Calculated properties

PET-OMat-S (machine-learned potential) gives monoclinic Si₅Sn (P2/c) (remark: without LO-TO splitting) a highest optical phonon frequency at Γ of 483 1/cm.

r2SCAN predicts that rhombohedral AlGaInS₆Sc (R3) (remark: without LO-TO splitting) has a highest optical phonon frequency at Γ of 348 1/cm.

MACE-MPA-0 (machine-learned potential) predicts that rhombohedral BiNa₂O₆Ta (R3) (remark: without LO-TO splitting) has a highest optical phonon frequency at Γ of 773 1/cm.

PBEsol predicts that cubic CrTiV₂ (Fm3̄m) (remark: without LO-TO splitting) has a highest optical phonon frequency at Γ of 267 1/cm.

vdW-DF-cx gives tetragonal KLaO₆Sn₂ (P4/mmm) (remark: without LO-TO splitting) a highest optical phonon frequency at Γ of 726 1/cm.

r2SCAN predicts that cubic AsCo₃ (Pm3̄n) (remark: without LO-TO splitting) has a highest optical phonon frequency at Γ of 301 1/cm.

PET-OMAD-S (machine-learned potential) gives tetragonal CdCuGaHgS₄ (I4̄) (remark: without LO-TO splitting) a highest optical phonon frequency at Γ of 319 1/cm.

r²SCAN+D3(BJ) predicts that CO2 (P42/mnm) (remark: without LO-TO splitting) has a highest optical phonon frequency at Γ of 2371 1/cm. Experiment gives CO2 (alpha-CO2 (cubic), Pa-3) a highest zone-centre phonon of 2344 cm⁻¹ (film, 65 K, infrared transmission spectroscopy).